Crystal	Symmetry	System	Theory	Remark	Highest optical phonon frequency at Γ [cm^-1]	observed
YPt3B2	P6/mmm	-	PBEsol	without LO-TO splitting	565	-
LaAg5	F-43m, #216	-	HSE06	without LO-TO splitting	217	-
LaCu3P2	P-3m1, #164	-	PET-OMat-S (machine-learned potential)	without LO-TO splitting	277	-
Au2TeBr6	R-3	-	rev-vdW-DF2	without LO-TO splitting	177	-
rutile magnesium fluoride	P42/mnm, #136	ε_biax = +3% in the (110) plane	r²SCAN	without LO-TO splitting	498	unstrained MgF2 (rutile, P42/mnm): highest zone-centre phonon 511.2 cm⁻¹ (single crystal, 300 K, Raman spectroscopy)
Ac2SeTeH2	P-3m1, #164	-	SevenNet-l3i5 (machine-learned potential)	without LO-TO splitting	884	-
C28H16N2	C2/c, #15	-	r2SCAN+D3(BJ)	doubtful: the cell isn't fully relaxed; without LO-TO splitting	3214	-
TaNi5	P4/mmm	-	SevenNet-l3i5 (machine-learned potential)	without LO-TO splitting	238	-
Rh4NiAuZn6	I4/mmm	-	MACE-MPA-0 (machine-learned potential)	without LO-TO splitting	220	-
Ga5Al2Sb7	I-4m2	-	PET-MAD-S 1.6+D3(BJ) (machine-learned potential)	without LO-TO splitting	339	-
C26H17F2NO4	P-1	-	rVV10	without LO-TO splitting	3148	-
niobium disulphide	-	nanosheet, uniaxial ΔL/L_0 = +1% along the in-plane direction orthogonal to a shortest lattice vector	WC	without LO-TO splitting	399	-